Simulation summary

RuNiAl4 in R-3m, no. 166 by DFT-PBEsol -> crystal density 4.700 g/cm³, mean nearest-neighbor separation 2.466 Å, lattice constant a 4.035 Å, cell length c 20.12 Å, average nearest-neighbor distance at the 10-coordinate Al site 2.717 Å
BeCl2 in P3121 by DFT-PBE -> crystal density 2.022 g/cm³, mean nearest-neighbor separation 2.044 Å, lattice constant a 5.862 Å, cell length c 6.615 Å, average nearest-neighbor distance at the 2-coordinate Cl site 2.052 Å [observed: BeCl2 (α): density = 1.9 g/cm³]
GaAlSb2 in P-4m2 by DFT-PBE -> crystal density 4.693 g/cm³, mean nearest-neighbor separation 2.694 Å, lattice constant a 4.401 Å, cell length c 6.215 Å, average nearest-neighbor distance at the 4-coordinate Sb site 2.694 Å
Ba3CaN2O in P4/mmm, no. 123 by DFT-PBE -> crystal density 4.733 g/cm³, mean nearest-neighbor separation 2.546 Å, lattice constant a 4.026 Å, cell length c 10.74 Å, average N-site bond length (first coordination sphere) 2.311 Å
HfZr2SnO8 in Amm2, no. 38 by DFT-PBEsol -> crystal density 7.556 g/cm³, mean nearest-neighbor separation 2.046 Å, lattice constant a 3.557 Å, unit-cell parameter b 7.177 Å, cell length c 10.46 Å, average nearest-neighbor distance at the 4-coordinate Sn site 2.047 Å
CoRh2NiAl4 in I4mm, no. 107 by DFT-PBEsol -> crystal density 7.202 g/cm³, mean nearest-neighbor separation 2.516 Å, lattice constant a 4.052 Å, cell length c 12.12 Å, average nearest-neighbor distance at the 12-coordinate Rh site 2.641 Å
NaLaSn2O6 in Fm-3m, no. 225, at 12 GPa by DFT-PBE -> crystal density 6.512 g/cm³, mean nearest-neighbor separation 2.156 Å, shortest Sn–X distance (X any atom) 1.991 Å
GeGa2Sb2Se7 in P3m1, no. 156 by r²SCAN+rVV10 -> crystal density 5.822 g/cm³, mean nearest-neighbor separation 2.682 Å, lattice constant a 3.879 Å, cell length c 22.07 Å, average Se-site bond length (first coordination sphere) 2.765 Å
B2 AgZn, ε_[110] = +0.75%, uniaxial by DFT-PBEsol (remark: doubtful: the k-mesh, or the interpolation on it, may be too coarse) -> crystal density 9.545 g/cm³, mean nearest-neighbor separation 2.690 Å, minimum distance from Ag to its nearest neighbors 2.690 Å, first-shell Ag bond distance (max.) 2.702 Å, ⟨ε⊥⟩ -0.489 %
ordered Hf0.5Ti0.5O2 in Cmmm, no. 65 by DFT-PBE -> crystal density 6.881 g/cm³, mean nearest-neighbor separation 2.002 Å, lattice constant a 6.682 Å, unit-cell parameter b 6.737 Å, cell length c 3.113 Å, shortest Ti–X distance (X any atom) 1.979 Å [observed: Hf0.5Ti0.5O2 (Pbcn): density = 7.21 g/cm³]
Ta2Cr3CN4 in Amm2 by DFT-PBEsol -> crystal density 10.71 g/cm³, mean nearest-neighbor separation 2.075 Å, lattice constant a 2.710 Å, unit-cell parameter b 2.793 Å, cell length c 24.00 Å, average nearest-neighbor distance at the 6-coordinate Cr site 2.069 Å
cubic BaZrO3 by DFT-PBE -> crystal density 6.072 g/cm³, mean nearest-neighbor separation 2.290 Å, lattice constant a 4.229 Å, average nearest-neighbor distance at the 4-coordinate Ba site 2.990 Å [observed: density = 6.26 g/cm³ (cubic, theoretical (X-ray) density), a = 4.181 Å (cubic perovskite)]
AsSbSTe2 in Cm, no. 8 by DFT-PBEsol -> crystal density 5.960 g/cm³, mean nearest-neighbor separation 2.717 Å, lattice constant a 19.13 Å, unit-cell parameter b 4.035 Å, cell length c 7.055 Å, conventional unit cell angle β 97.97 deg
Sn2Ge7C3 in P3m1, no. 156 by DFT-PBE -> crystal density 5.487 g/cm³, mean nearest-neighbor separation 2.170 Å, lattice constant a 3.754 Å, cell length c 19.39 Å, average nearest-neighbor distance at the 4-coordinate C site 2.131 Å
TiPtS4 in P-3m1, no. 164 by rev-vdW-DF2 -> crystal density 5.431 g/cm³, mean nearest-neighbor separation 2.415 Å, lattice constant a 3.490 Å, cell length c 10.76 Å, average nearest-neighbor distance at the 6-coordinate Ti site 2.445 Å
LaPd in Cmcm, no. 63 by DFT (r2SCAN) -> crystal density 7.947 g/cm³, mean nearest-neighbor separation 3.056 Å, lattice constant a 3.981 Å, unit-cell parameter b 11.10 Å, cell length c 4.642 Å, average nearest-neighbor distance at the 9-coordinate Pd site 3.098 Å [observed: a = 3.947, b = 11.036, c = 4.663 Å (Guinier powder diffraction, on the paper's own axes)]